As measured, TiAl3 (Pm-3m) has a = 3.967 Å (metastable L1_2, AuCu3 type, made by mechanical alloying). As measured, TiAl3 (I4/mmm) has a density of 3.4 g/cm³. When L12 titanium trialuminide in Pm-3m, no. 221 is calculated with r2SCAN meta-GGA, the unit-cell edge length a is 3.956 angstrom, the crystallographic density Dx is 3.455 g/cm3 and the mean distance to the closest neighbouring atom is 2.797 angstrom.
We ran DFT-LDA on Au₂ScInS₄ in P222₁, no. 17 and found that its theoretical energy gap is 1.20 eV.
When MgCd3Se2Te2 in P3m1 is calculated with HSE06 hybrid DFT, the formation energy per atom is -0.77 eV per atom.
We ran PBEsol+DMFT on Hf₂FeSi in Amm2, no. 38 and found that its largest lasting magnetic moment of any d shell in the paramagnetic regime is 0.345 Bohr magnetons, its largest unscreened (instantaneous) d-shell local moment is 1.795 Bohr magnetons and its QP mass enhancement is 1.303.
When Ni2O3 in R-3m (at 4.5 GPa) is calculated with r2SCAN+rVV10, the density of states within about 0.2 eV of the Fermi energy is 0.350 states/eV per atom.
When Ba2Cu2Cd2Te5 in P1 (P1 order with 59% unlike pairs) is calculated with DFT-LDA (remark: doubtful: it includes the strain energy of another functional's geometry), the energy relative to the C2/m ordering is 25.62 meV/atom.
We ran DFT (PBEsol) on CaHfCl6 in R-3 and found that its polycrystalline shear modulus in the Voigt-Reuss-Hill approximation is 11.61 GPa, its Hill Young's modulus EH is 27.92 GPa, its elastic stiffness constant C11 is 28.26 GPa, its elastic stiffness constant C12 is 2.68 GPa and its elastic stiffness constant C13 is 12.12 GPa.
When Ta₂WRu₄Co in C2/m, no. 12 is calculated with r2SCAN meta-GGA, the V/N is 14.5 A^3/atom.
When LuScSb in I4/mmm is calculated with SCAN+rVV10, the theoretical energy gap is 0.00 eV.
We ran AM05 on PdNi3Au3In3 in P3m1 (-2.4% biaxial strain in the (0001) plane) and found that its theoretical energy gap is 0.00 eV.
We ran r2SCAN meta-GGA on CsNaTeSe in P3m1, no. 156 and found that its theoretical direct band gap is 0.791 eV.
We ran r2SCAN meta-GGA on Ta₅VCr₂ in I4/mmm, no. 139 (+1.5% equibiaxial strain in (110)) and found that its density of states within about 0.2 eV of the Fermi energy is 1.248 states/eV per atom, its energy relative to the unstrained structure is 4.574 meV/atom and its mean in-plane stress σ∥ (positive = tensile) is 3.456 GPa.
When Ti3Te4 in C2/m is calculated with r2SCAN meta-GGA, the V/N is 24.3 A^3/atom.
When Y₂P in P4/nmm, no. 129 is calculated with DFT (PBEsol), the V/N is 22.5 A^3/atom.
When NbRu₃O₈ in C2/m, no. 12 (at a pressure of 10 GPa) is calculated with PET-MAD-S 1.6 (machine-learned potential), the V/N is 10.4 A^3/atom.
We ran SevenNet-0 (machine-learned potential) on AgAuCdO₂ in C2/c, no. 15 and found that its V/N is 18.7 A^3/atom.
When Ta₂Re₂S₆TeSe in Cm, no. 8 is calculated with PET-OMAD-S (machine-learned potential), the formation energy per atom is -0.71 eV per atom.
We ran N12 on C₁₂H₈Br₂CuN₄ in P-1, no. 2 and found that its net magnetic moment μ is 0.04 μB/atom.
We ran DFT (PBEsol) on SnC₂N₄ in Pn-3m, no. 224 and found that its static dielectric constant ε0 is 5.0.
We ran SCAN on AgCuIn2S4 in I-42m (remark: doubtful: it includes the strain energy of another functional's geometry) and found that its formation energy per atom is -0.60 eV per atom.
Measurements on unstrained C18H12N4 (P-1) find a volume of 11.19 Å³/atom (295 K, diffraction). When C18H12N4 in P-1 (+1.5% biaxial strain in the (001) plane) is calculated with HSE06+D3, the V/N is 11.0 A^3/atom.
When FeCo₅Al₄ in P4/mmm, no. 123 (at a pressure of 20 GPa) is calculated with PET-OMat-S (machine-learned potential), the V/N is 10.6 A^3/atom.
We ran HSEsol on Ta₂Pd₂GeSi in Pmc2₁, no. 26 and found that its V/N is 14.9 A^3/atom.
We ran DFT-LDA on ZrTi₇N₄ in Amm2, no. 38 and found that its theoretical energy gap is 0.00 eV.
We ran SevenNet-l3i5 (machine-learned potential) on Y6C2N in C2/m (+1.5% biaxial strain in the (010) plane) and found that its energy relative to the unstrained structure is 4.220 meV/atom and its mean in-plane stress σ∥ (positive = tensile) is 1.958 GPa.
When Cs₂KRbMg₂Cd₂Sb₄ in Fmm2, no. 42 ([100] axis strained by +2.4%, remaining dimensions unchanged) is calculated with r2SCAN meta-GGA, the electron effective mass m* is 0.18 m0.
When Sr3Mg2Ag2P4 in P-3m1 is calculated with r2SCAN meta-GGA, the V/N is 23.3 A^3/atom.
When Co₂GaGe in Fm-3m, no. 225 (+2.25% [111] uniaxial strain) is calculated with SCAN, the density of states within about 0.2 eV of the Fermi energy is 0.318 states/eV per atom, the avg. Fermi velocity vF is 6.203 10⁵ m/s, the spin polarization near the Fermi level is 23.18 %, the largest on-site spin moment is 0.825 Bohr magnetons, the energy relative to the unstrained structure is 1.665 meV/atom and the applied uniaxial stress (σ > 0 for tension) is 2.187 GPa.
When Ba₂Ir₂Al₇Tl in P2/m, no. 10 is calculated with DFT (PBEsol), the formation energy per atom is -0.41 eV per atom.
When RbZn₂I₅ in C2, no. 5 is calculated with DFT-LDA (remark: doubtful: it includes the strain energy of another functional's geometry), the formation energy per atom is -1.05 eV per atom.
We ran DFT (PBEsol) on Ag₄Co₃IrTe₈ in R-3m, no. 166 (-1% equibiaxial strain in (0001)) and found that its V/N is 24.3 A^3/atom.
We ran SevenNet-l3i5 (machine-learned potential) on Tl₄O₅Te in I4/m, no. 87 (remark: without LO-TO splitting) and found that its ω_max(Γ) is 625 cm^-1.